formula; symmetry; case; experimental value; theory; remark; result
monoclinic OsHCl6; C2/m, monoclinic; external pressure of 2 GPa; -; r2SCAN+D3(BJ); -; "lattice parameter a 5.960 Å; cell parameter along the b axis 10.13 Å; cell length c 5.909 Å; density 4.088 g cm⁻³; mean nearest-neighbor separation 1.999 Å; mean radius of the first coordination shell around the chlorine site 2.029 Å"
monoclinic Sn6Se2Te3S; C2, monoclinic; -; -; rev-vdW-DF2; -; volume per atom 31 Å³/atom
KAlSi; P-6m2; -; -; PET-MAD-S 1.6 (machine-learned potential); -; incompressibility 38 GPa
Sn2Pb2SeTe3; R3m; -; -; LDA; doubtful: it includes the strain energy of another functional's geometry; E_form -0.4 eV/atom
Ti2NbAu; P4/mmm; on the lattice of Zr2NbAu; -; LDA; -; "DOS near EF (about ±0.2 eV) 1.295 states/eV per atom; average electron speed at the Fermi level 2.769 10⁵ m/s"
trigonal TaNbSiC3; P3m1, trigonal; -; -; HISS; -; lowest zone-centre optic mode frequency (negative when imaginary) 86.19 cm⁻¹
ferroelectric LiTaO3; -; -; band gap = 4.7 eV; GW (G0W0@PBEsol); -; calculated bandgap 5.5 eV
brownmillerite Sr2In2O5; Ima2, orthorhombic; under uniaxial strain of +1.6% in the [100] direction; unstrained Sr2In2O5 (Ima2): volume = 15.46 Å³/atom (diffraction); SG4; -; volume per atom 16 Å³/atom
hexagonal ZnTe; P6422, hexagonal; +2.4% biaxial strain in (11-20), no Poisson relaxation; -; LDA; -; "strain energy 11.97 meV atom⁻¹; half-trace of the in-plane stress tensor (compression negative) 3.114 GPa"
Sn4SiGe5; R3m; at 0.5 GPa; -; r2SCAN; -; calculated bandgap 0.0 eV
MoW3N8; P-6m2; -; -; HSE06; -; "C33 1097 GPa; C44 247.8 GPa; highest zone-center phonon frequency of the computed cell 1165 cm⁻¹; E_mix (ref. MoN2 and WN2, both P-6m2) -1.823 meV atom⁻¹; isotropic Poisson ratio (VRH) 0.234; vL (polycrystal) 8.056 km/s"
rhombohedral Pb3SnS2Se2; R-3m, rhombohedral; -; -; PBEsol; -; volume per atom 26 Å³/atom
hexagonal Sr2Au2PAs; P-6m2, hexagonal; -; -; PBEsol; -; calculated bandgap 0.0 eV
Cu2Ge; Fm-3m; -; -; HSE06; -; E_form 0.2 eV/atom
hexagonal CaZn2Ga3; P6/mmm, hexagonal; -; -; PBEsol; -; calculated bandgap 0.0 eV
cubic ZnPtSn; F-43m, cubic; -; -; PBEsol; -; "DOS near EF (about ±0.2 eV) 0.378 states/eV per atom; average electron speed at the Fermi level 10.93 10⁵ m/s; GH 23.65 GPa; isotropic Young's modulus in the Voigt–Reuss–Hill (VRH) scheme 66.64 GPa; C11 145.5 GPa; C12 109.9 GPa"